Within r²SCAN, rocksalt LaTe (space group Fm-3m) (-3% equibiaxial strain in (111)) is found to have a DOS near EF (about ±0.2 eV) of 0.631 states/eV per atom, a Fermi velocity averaged over the Fermi surface of 6.832 10⁵ m/s, a total energy per atom referenced to zero strain of 8.446 meV atom⁻¹ and a mean in-plane stress (negative in compression) of -1.379 GPa. NiCu2Al (space group F-43m) was studied in AM05, where its DOS near EF (about ±0.2 eV) equals 0.397 states/eV per atom and its Fermi velocity averaged over the Fermi surface equals 8.171 10⁵ m/s. Within AM05, B2 CoAl (space group Pm-3m) (pressurized to 6 GPa) is found to have a DOS near EF (about ±0.2 eV) of 0.380 states/eV per atom and a Fermi velocity averaged over the Fermi surface of 3.069 10⁵ m/s. LaGa2 (space group P6/mmm) was studied in GGA-PBEsol, where its DOS near EF (about ±0.2 eV) equals 0.560 states/eV per atom, its Fermi velocity averaged over the Fermi surface equals 4.504 10⁵ m/s, its directionally averaged bare plasma frequency equals 3.903 eV, its basal-plane Drude plasma energy ħω_p equals 4.147 eV, its intraband plasma energy for polarisation parallel to the c axis equals 3.363 eV and its direction-averaged ρλ equals 16.88 10⁻¹⁶ Ω m². Within GGA-PBE, HfMoN (space group P3m1) is found to have a DOS near EF (about ±0.2 eV) of 0.306 states/eV per atom and a Fermi velocity averaged over the Fermi surface of 5.783 10⁵ m/s. Within rev-vdW-DF2, α-Ta2C (pressurized to 3 GPa) is found to have a DOS near EF (about ±0.2 eV) of 0.239 states/eV per atom. Within optB86b-vdW, face-centered cubic Ir is found to have a DOS near EF (about ±0.2 eV) of 0.938 states/eV per atom, a Fermi velocity averaged over the Fermi surface of 7.775 10⁵ m/s, a directionally averaged bare plasma frequency of 10.44 eV and a direction-averaged ρλ of 3.747 10⁻¹⁶ Ω m². In the lab, Ir (Fm-3m) shows a product of resistivity and mean free path of 3.8 10⁻¹⁶ Ω m² (film, 295 K, by Fuchs' model, Fuchs-Sondheimer fit of resistivity against thickness). Within vdW-DF-cx, NiAs-type NiTe (space group P63/mmc) (remark: doubtful) is found to have a DOS near EF (about ±0.2 eV) of 0.650 states/eV per atom and a Fermi velocity averaged over the Fermi surface of 4.496 10⁵ m/s. HfTaC2 (space group P4/mmm) was studied in GGA-PBE, where its DOS near EF (about ±0.2 eV) equals 0.270 states/eV per atom and its Fermi velocity averaged over the Fermi surface equals 7.934 10⁵ m/s. Os (space group P63/mmc) (+1.6% biaxial strain in the (0001) plane, other dimensions held) was studied in r²SCAN, where its DOS near EF (about ±0.2 eV) equals 0.596 states/eV per atom, its Fermi velocity averaged over the Fermi surface equals 7.899 10⁵ m/s, its total energy per atom referenced to zero strain equals 21.68 meV atom⁻¹ and its mean in-plane stress (negative in compression) equals 14.82 GPa. kotulskite (PdTe) (space group P63/mmc) was studied in GGA-PBEsol, where its DOS near EF (about ±0.2 eV) equals 0.488 states/eV per atom, its Fermi velocity averaged over the Fermi surface equals 6.029 10⁵ m/s, its directionally averaged bare plasma frequency equals 5.924 eV, its basal-plane Drude plasma energy ħω_p equals 5.432 eV, its intraband plasma energy for polarisation parallel to the c axis equals 6.802 eV and its direction-averaged ρλ equals 9.406 10⁻¹⁶ Ω m². LaAuGe (space group P63mc) was studied in GGA-PBE (remark: doubtful), where its DOS near EF (about ±0.2 eV) equals 0.144 states/eV per atom. NiSi2 (space group Fm-3m) (pressurized to 15 GPa) was studied in GGA-PBEsol, where its DOS near EF (about ±0.2 eV) equals 0.285 states/eV per atom, its Fermi velocity averaged over the Fermi surface equals 6.072 10⁵ m/s, its directionally averaged bare plasma frequency equals 5.357 eV and its direction-averaged ρλ equals 13.14 10⁻¹⁶ Ω m². Experimentally, NiSi2 (Fm-3m) at ambient pressure has a plasma energy of 4.6 eV (Drude fit to optical constants). Within WC, TiVC2 (space group P-4m2) (using the TiSiC2 cell parameters) is found to have a DOS near EF (about ±0.2 eV) of 0.467 states/eV per atom and a Fermi velocity averaged over the Fermi surface of 3.916 10⁵ m/s. NiAl2 (space group Cmcm) was studied in GGA-PBEsol, where its DOS near EF (about ±0.2 eV) equals 0.429 states/eV per atom, its VRH shear modulus G equals 31.81 GPa, its Young's modulus (Voigt–Reuss–Hill average) equals 88.29 GPa, its Poisson's ratio (Hill) equals 0.388, its longitudinal sound velocity vl (polycrystalline) equals 6.045 km s⁻¹ and its polycrystalline transverse sound velocity equals 2.587 km s⁻¹. Within GGA-PBEsol, LiRhAl2 (space group Fm-3m) is found to have a DOS near EF (about ±0.2 eV) of 0.370 states/eV per atom, a Fermi velocity averaged over the Fermi surface of 8.186 10⁵ m/s, a VRH shear modulus G of 64.60 GPa, a Young's modulus (Voigt–Reuss–Hill average) of 166.1 GPa, a C11 of 170.8 GPa and a C12 of 108.0 GPa.